Calculated properties

* Na₂Au₂SeS₅ [#5]: DFT (PBEsol) cell volume per atom 22.8 Å³ per atom
* BN [#42], [100]–[010] shear strain: +3%: N12-SX conduction-band effective mass 0.46 m_0
* YGe2 [I41/amd], -1% biaxial strain in the (001) plane: HSE06 hybrid DFT electronic density of states near the Fermi level (within about 0.2 eV) 0.309 states/eV per atom, E(ε) − E(0) 2.371 meV/atom, ⟨σ∥⟩ (tension positive) -1.540 GPa
* C12H18Cd2Cl4N6S2 [P-1]: HSE06+D3 cell volume per atom 12.2 Å³ per atom [experiment: volume = 12.17 Å³/atom (150 K, diffraction)]
* NdBiO₂Te [#11]: r2SCAN+SOC net spin moment 0.60 μB per atom
* In₇PAs₄Sb₂ [#160], (101̄0) plane strained biaxially by +3%: r2SCAN meta-GGA a-axis length 4.353 Å, c lattice constant 77.66 Å, crystal density 5.255 g cm⁻³, nearest-neighbor distance averaged over all atoms 2.690 Å, smallest first-neighbour distance of indium 2.612 Å, longest In bond length in the first coordination shell 2.905 Å
* PtRhNi [P3m1]: N12 electronic density of states near the Fermi level (within about 0.2 eV) 1.665 states/eV per atom, electron spin polarization in an energy window around EF -21.75 %, maximum site-projected spin moment 0.767 μ_B
* Ta3NbW2C3 [P3m1], P3m1 order with 25% unlike pairs: PET-OMAD-S (machine-learned potential) energy relative to the P3m1 ordering with 0% unlike pairs -18.25 meV/atom
* Fe₃Pt [#10]: PBEsol+SOC electronic density of states near the Fermi level (within about 0.2 eV) 0.781 states/eV per atom, maximum site-projected spin moment 2.691 μ_B, max. abs. orbital moment on a single atom 0.063 μ_B [experiment: Fe3Pt (Pm-3m): ordered moment = 2.7 μB (for Fe)]
* SrLi₄Ge₃ [#123]: r2SCAN meta-GGA cell volume per atom 20.9 Å³ per atom
* Rh₃Co [#221], [110] axis strained uniaxially by +1.5%: r2SCAN meta-GGA (remark: doubtful) E(ε) − E(0) 4.350 meV/atom, σ (uniaxial, tension positive) 3.706 GPa
* Nb₂TaAu₂ [#139], fixed Nb₂VAu₂ cell: HSE06 hybrid DFT compression modulus 248 GPa